Computed values

When InTeCl [P213] is calculated with r2SCAN+rVV10, the D_calc is 4.76 g/cm³, the E_compound − E_competing phases is 53 meV atom⁻¹ and the crystal binding energy relative to isolated atoms is 2.98 eV per atom.

We ran DFT-r2SCAN on NbSiS4 [C2/m] and found that its D_calc is 3.48 g/cm³, its crystal binding energy relative to isolated atoms is 4.71 eV per atom and its density of states at the Fermi level is 0.189 per eV per atom.

We ran r2SCAN+rVV10 on Ca3MgN [P63/mmc] and found that its D_calc is 1.93 g/cm³ and its crystal binding energy relative to isolated atoms is 3.21 eV per atom.

We ran DFT-r2SCAN on Ca3RhPt2Cd3 [P-62m] and found that its electrical resistivity of a square nanowire 8 nm wide at room temperature (r2SCAN) is 40.1 μΩ-cm.

We ran DFT-r2SCAN on CsLuMo2O8 [P-3m1] and found that its mean atomic volume is 21 A^3/atom.

When La2Cd3Sn3O12 [P-1] is calculated with DFT-r2SCAN, the optical dielectric constant calculated with r2SCAN is 4.57.

We ran DFT-HSE06 on MnCl3 [R-3c] and found that its theoretical bandgap is 0.3 eV.

When Na2Ti5C3O4 [R-3m] is calculated with DFT-r2SCAN, the electrical resistivity of a square nanowire 8 nm wide at room temperature (r2SCAN) is 24.9 μΩ-cm.

We ran DFT-HSE06 on SrSiTeO6 [P312] and found that its theoretical minimum vertical gap between the valence and conduction bands is 5.61 eV.

As measured, ZnAl2S4 (Fd-3m) has a band gap of 3.42 eV (spinel). When spinel ZnAl2S4 is calculated with DFT-HSE06, the theoretical bandgap is 3.5 eV.

When NbSiSb [P4/nmm] is calculated with rev-vdW-DF2, the net spin moment is 0.0 μ_B/atom.

When cubic Na3SbSe4 [I-43m] is calculated with r2SCAN+rVV10, the Eb (lowest exciton, electronic + ionic screening) is 0.0747 eV, the radius of the lowest-energy exciton including ionic screening is 10.0 Å, the phonon energy ħω below which 90% of the lattice screening arises is 33 meV, the phonon-screening-induced relative reduction in Eb of the lowest exciton is 48 % and the direct exciton binding energy relative to the highest polar optical phonon energy is 2.26.

When CsVOF4 [P4] is calculated with r2SCAN+rVV10, the pressure coefficient of the mean refractive index is 30.42 10⁻³ per GPa, the maximum stress-optic coefficient is 19.8 per TPa, the largest longitudinal-mode acousto-optic figure of merit is 39.66 10⁻¹⁵ s³/kg and the highest value of the Brillouin figure n⁷p²/(ρv) is 199.7 10⁻⁹ m² s/kg.

When Rb2GeIBr3 [Cm] is calculated with DFT-HSE06, the theoretical bandgap is 1.7 eV.

We ran PBEsol, from the optical spectrum on Sr2AlSiC6 [P-6m2] (wavelength: 532, thickness: 10) and found that its plasma frequency of the Drude term is 3.95 eV.

When Sc6IrTe2 [P-62m] is calculated with DFT-r2SCAN (remark: the magnetic order is undecided), the net spin moment is 0.1 μ_B/atom.

We ran DFT-r2SCAN on LiIr [P63/mmc] and found that its theoretical bandgap is 0.0 eV.

When orthorhombic YbPdSn is calculated with DFT-PBEsol, the fully quasi-harmonic average linear thermal expansivity at room temperature using the PBEsol functional is 13.8 ×10⁻⁶ K⁻¹, the magnitude ratio of negative to positive mode contributions to the CTE at room temperature (PBEsol) is 0.0 % and the mean linear CTE mismatch vs 21 × 10⁻⁶/K at room temperature (PBEsol) is 8.2 ×10⁻⁶ K⁻¹.

We ran DFT-r2SCAN on ZrAs [Fm-3m] and found that its formation energy from the elements is -1.3 eV per atom.

We ran DFT-r2SCAN on RbTaMoO6 [P1] and found that its theoretical bandgap is 2.9 eV.

We ran DFT-r2SCAN on RuPtSb4 [Pc] (ISPIN = 1) and found that its formation energy from the elements is -0.4 eV per atom.

We ran r2SCAN+rVV10 on CaPb2TeO6 [R-3] and found that its net spin moment is 0.0 μ_B/atom.

When Ca2Pb(TeO3)3 [P21/c] is calculated with r2SCAN+rVV10, the D_calc is 5.17 g/cm³, the E_compound − E_competing phases is 35 meV atom⁻¹ and the crystal binding energy relative to isolated atoms is 4.56 eV per atom.

We ran r2SCAN+rVV10 on YHI [R-3m] and found that its D_calc is 5.17 g/cm³, its crystal binding energy relative to isolated atoms is 3.91 eV per atom and its density of states at the Fermi level is 0.111 per eV per atom.

We ran DFT-PBEsol on Ac2Hg2InGa5 [P-4m2] and found that its formation energy from the elements is -0.5 eV per atom.

When K3NbWO7 [Cm] is calculated with DFT-r2SCAN, the formation energy from the elements is -2.5 eV per atom.

When LuScAs2 [R-3m] is calculated with r2SCAN+rVV10, the mean atomic volume is 21 A^3/atom.

When GaSe (P-6m2) is measured, the hole mass is 1.1 m_e (epsilon (AB stacking), in the basal plane, 85 K, ARPES). When GaSe (phase not stated) is measured, the electron mass is 0.3 m_e (along c, direct-gap conduction band minimum). We ran r2SCAN+rVV10 on epsilon-GaSe and found that its DOS effective mass of electrons mde is 0.29 m_0, its minimum directional electron effective mass is 0.24 m_0, its effective electron mass mn* in the direction of largest mass is 0.31 m_0, its energy of the next band above the CBM at the same k-point, relative to the CBM is 0.85 eV, its hole DOS mass is 0.73 m_0 and its mh* along the lightest direction is 0.15 m_0.

We ran DFT-r2SCAN on Sr3Mg3CuCd2 [P-62m] and found that its D_calc is 3.95 g/cm³, its E_compound − E_competing phases is 49 meV atom⁻¹, its crystal binding energy relative to isolated atoms is 2.01 eV per atom and its density of states at the Fermi level is 0.79 per eV per atom.

When Sc2WO6 [Pbcn] is calculated with DFT-r2SCAN, the optical dielectric constant calculated with r2SCAN is 5.05.

We ran DFT-r2SCAN on KCuH2 [I-42d] and found that its D_calc is 3.26 g/cm³ and its crystal binding energy relative to isolated atoms is 2.50 eV per atom.

When LiMoSi [P4/nmm] is calculated with DFT-PBEsol, the net spin moment is 0.0 μ_B/atom.